When half-Heusler HfNiSi (8 GPa) is calculated with GGA-PBE (remark: doubtful), the static dielectric constant ε0 is 23.6.

We ran DFT-LDA on GaBNAs [#187] and found that its volume per atom is 16.2 Å3/atom.

When Li2TaNbO6 [#146] (ε_[11-20] = +2.4%, uniaxial) is calculated with HSE06@PBE, the theoretical bandgap energy is 5.38 eV.

When KBiF4 [#65] (using the AgBiF4 cell parameters) is calculated with RPBE, the theoretical direct band gap is 3.692 eV.

When HfSi4C5 [#160] is calculated with TPSS, the electron effective mass is 0.69 m_0.

When ScInCS [P3m1] is calculated with vdW-DF-cx, the electron effective mass is 1.26 m_0.

We ran r2SCAN meta-GGA on Hf2TiO6 [#71] (remark: doubtful) and found that its mh* (harmonic average over directions) is 0.670 m_0.

When Sn2Ge2SSe3 [#6] (ε_[100] = -2.4%, uniaxial) is calculated with mBJ, the theoretical direct band gap is 1.109 eV.

When RuFe [#221] is calculated with vdW-DF2 (remark: doubtful: it includes the strain energy of another functional's geometry), the energy relative to the Cmmm phase is -60.95 meV per atom.

We ran GGA-PBEsol on BaPbSn2O6 [Amm2] and found that its volume per atom is 14.0 Å3/atom.

When GaAlNP [#156] (+1.6% (0001) biaxial strain, out-of-plane dimension fixed) is calculated with r2SCAN meta-GGA (remark: without LO-TO splitting), the highest phonon wavenumber at q = 0 (without LO–TO splitting) is 706 1/cm.

We ran GGA-PBEsol on Ta2NbCN2 [#187] and found that its volume per atom is 10.8 Å3/atom.

We ran RPBE+D3 on ordered CeTe0.5S0.5 [#123] (+1% (100) biaxial strain) and found that its mean Fermi velocity ⟨vF⟩ is 0.967 10⁵ m/s and its largest single-site spin moment (m_max) is 0.779 μ_B.

We ran PET-OMat-S (machine-learned potential) on PtSi [#221] and found that its volume per atom is 14.5 Å3/atom. Experimentally, PtSi (Pnma) has a volume of 14.79 Å³/atom (diffraction).

When WSeTe [P-6m2] (+3% biaxial strain in the (0001) plane) is calculated with DFT-LDA (remark: doubtful: the gap is so narrow that the bands may be inverted), the mh* (harmonic average over directions) is 0.768 m_0.

We ran GGA-PBEsol on HfZrGe2O8 [#89] and found that its theoretical direct band gap is 3.712 eV.